First-principles data

formula  space group  system  measured  functional  remark  result
RhPt₂Zn  Cmmm  -4.5% (001) biaxial strain  -  r2SCAN meta-GGA  doubtful  average DOS within approximately ±0.2 eV of the Fermi level 0.737 states/eV per atom
HfTaB₄  Immm  -  -  rev-vdW-DF2  -  average DOS within approximately ±0.2 eV of the Fermi level 0.230 states/eV per atom
KRbMgZn₂Se₄  Cm  -  -  r2SCAN-L  -  V/N 25.7 Å³/atom
CdHgVO₄  Cm  -  -  DFT (PBEsol)  -  average DOS within approximately ±0.2 eV of the Fermi level 0.274 states/eV per atom; DOS spin polarization near EF 88.44 %; max. atomic spin moment ms 0.716 Bohr magnetons
cadmium orthosilicate  I-42d  -  -  MACE-MPA-0 (machine-learned potential)  without LO-TO splitting  highest optical phonon frequency at Γ 820 cm⁻¹
Ti2Sn  P63/mmc  -  -  PET-OMAD-S (machine-learned potential)  -  ΔEf -0.41 eV atom⁻¹
BePbSb₂  I-42d  +2% (100) biaxial strain  -  r2SCAN meta-GGA  -  frequency of the lowest Γ-point optical mode (negative values denote imaginary frequencies) 45.81 cm⁻¹
TiPtAl  P63/mmc  -  -  HSE06 hybrid DFT  without LO-TO splitting  highest optical phonon frequency at Γ 344 cm⁻¹
SbSeCl  C2/m  +2% (100) biaxial strain  -  rVV10  -  frequency of the lowest Γ-point optical mode (negative values denote imaginary frequencies) 34.03 cm⁻¹
Hf₃SnO₈  C2/m  -  -  HSE06 hybrid DFT  -  D_calc 8.688 g/cc; mean nearest-neighbour distance 2.073 Å; unit cell dimension a 9.637 Å; lattice parameter b 6.435 Å; cell parameter along the c axis 4.821 Å; conventional-cell β 90.32 degrees
CoIr₇  Fm-3m  -  -  DFT (PBEsol)  -  frequency of the lowest Γ-point optical mode (negative values denote imaginary frequencies) 85.68 cm⁻¹
nickel monoaluminide  Imma  -  NiAl (Pm-3m): volume 11.96 Å³/atom (diffraction)  HISS  -  V/N 11.7 Å³/atom
Mg₈In  I4/mmm  -  -  DFT-LDA  -  average DOS within approximately ±0.2 eV of the Fermi level 0.392 states/eV per atom
ordered Hf₀.₂Ti₀.₈S₀.₈Se₁.₂  P3m1  -3.6% uniaxial deformation along [1-100]  -  r2SCAN+D3(BJ)  -  calculated Eg 0.00 eV
TiMo₃S₂Se₆  P3m1  -4.5% (0001) biaxial strain  -  DFT-LDA  -  average DOS within approximately ±0.4 eV of the Fermi level 0.219 states/eV per atom
Mg3Hg2O5  I4/mmm  -  -  DFT (PBEsol)  without LO-TO splitting  highest optical phonon frequency at Γ 575 cm⁻¹